Calculated properties

| Formula | Symmetry | Case | Functional | Remark | Result | measured |
|---|---|---|---|---|---|---|
| CaIrCoSi2 | I-4m2 | - | r2SCAN-L | doubtful: it includes the strain energy of another functional's geometry | formation energy -0.7 eV/atom | - |
| (001)-oriented orthorhombic ordered Sn0.25Ge0.75 surface | Cmcm, No. 63 | 8.3 Å film with H-terminated surfaces | GGA-PBEsol | - | electron affinity 3.7 eV | - |
| trigonal ordered CdSe0.625Te0.375 | P3m1, No. 156 | neutral Se_i defect, 48-atom cell, chemical potentials of the pure elements | MACE-MPA-0+D3(BJ) (machine-learned potential) | - | formation energy 1.1 eV | - |
| antifluorite Li2S | - | - | HSE06@PBE | - | theoretical band gap 4.3 eV | - |
| orthorhombic Br4Cl4Cu2InTl3 | Amm2, No. 38 | - | PET-OMAD-S (machine-learned potential) | doubtful: the cell and its end members may not have kept one structure | energy of mixing from Tl2CuCl2Br2 and In2CuCl2Br2 in the I4/mmm structure -1.749 meV/atom | - |
| ZrPd2O6 | P-31m | - | r2SCAN+D3(BJ) | - | volume 11 Å³/atom | - |
| tetragonal H4IP | P4/nmm, No. 129 | Sb_P defect, site fraction 1/8 | r2SCAN+D3(BJ) | - | substitution energy 1.9 eV | - |
| PtPS | P213 | (001) surface, 8.7 Å film | DFT-LDA | doubtful: it includes the strain energy of another functional's geometry | surface energy 0.7 J/m2 | - |
| (010)-oriented monoclinic GeSi2Sn3 surface | Cm, No. 8 | 4.2 Å film with H-terminated surfaces | HSE06 hybrid DFT | doubtful: it includes the strain energy of another functional's geometry | surface energy relative to the bulk and H2 molecules 0.251 J/m² | - |
| tetragonal AlNaSi | P4/nmm, No. 129 | neutral Si_Al defect, 24-atom cell, chemical potentials of the pure elements | PET-OMAD-S (machine-learned potential) | - | formation energy 0.6 eV | - |
| (0001)-oriented rhombohedral Al2Pd3Zn2 surface | R-3m, No. 166 | 20.4-Å-thick slab | optB86b-vdW | - | density of states within about 0.2 eV of the Fermi level 0.318 states/eV per atom | - |
| tetragonal SbSrY | I4/mmm, No. 139 | P_Sb defect, 25% P doping | HSEsol | - | density of states within about 0.4 eV of the Fermi level 0.780 states/eV per atom | - |
| monoclinic AgCaS3Y | C2/m, No. 12 | Te_S defect (next to 4 Ag and 2 Y), site fraction 1/18 | r2SCAN meta-GGA | - | substitution energy 1.2 eV | - |
| trigonal Ag3Mg4Rh2 | P-3m1, No. 164 | - | optB86b-vdW | doubtful: it includes the strain energy of another functional's geometry | formation energy -0.3 eV/atom | - |
| tetragonal Ge2LaNiZn | I-4m2, No. 119 | - | r2SCAN meta-GGA | - | density of states within about 0.2 eV of the Fermi level 0.285 states/eV per atom | - |
| tetragonal ordered InP0.4As0.6 | I-4m2, No. 119 | - | r2SCAN meta-GGA | - | hole mass (harmonic mean over directions) 0.084 m_e | - |
| monoclinic CrITe2 | C2/m, No. 12 | freestanding sheet, number of layers: 1 | HISS | - | hole mass (harmonic mean over directions) 0.352 m_e; largest spin moment on one atom 3.514 μB | - |
| triclinic Mo13V2 | P-1, No. 2 | - | PET-OMAD-S (machine-learned potential) | - | bulk modulus 249 GPa | - |
| (010)-oriented brannerite-type O6Ti2U surface | - | 5.6-Å-thick slab | EV93 | - | largest spin moment on one atom 2.022 μB | - |
| monoclinic Be2CdPbSe6Sn2 | Pm, No. 6 | - | PET-OMat-S (machine-learned potential) | - | volume 27 Å³/atom | - |
| Zr12In3Ga | P4/mmm | neutral Zr vacancy (site 2 of 5), 32-atom cell | HISS | - | density of states within about 0.4 eV of the Fermi level 0.709 states/eV per atom | - |
| rhombohedral H4La2Po | R-3m, No. 166 | neutral La_i defect, 49-atom host supercell | GGA-PBEsol | - | net spin moment of the cell 1 μB; largest spin moment on one atom 0.091 μB | - |
| LaZnPO | P4/nmm | (101) surface, 3.6 Å film | HSE06 hybrid DFT | - | mean distance to the nearest neighbour 2.286 Å; distance between the film's outermost nuclei 2.016 Å; shortest distance between two atoms 2.233 Å | - |
| B2 AlFe | - | - | WC | - | density of states within about 0.4 eV of the Fermi level 1.162 states/eV per atom; spin polarisation near the Fermi level -57.45 %; largest spin moment on one atom 0.689 μB | ordered moment = 0 μB (for Fe) |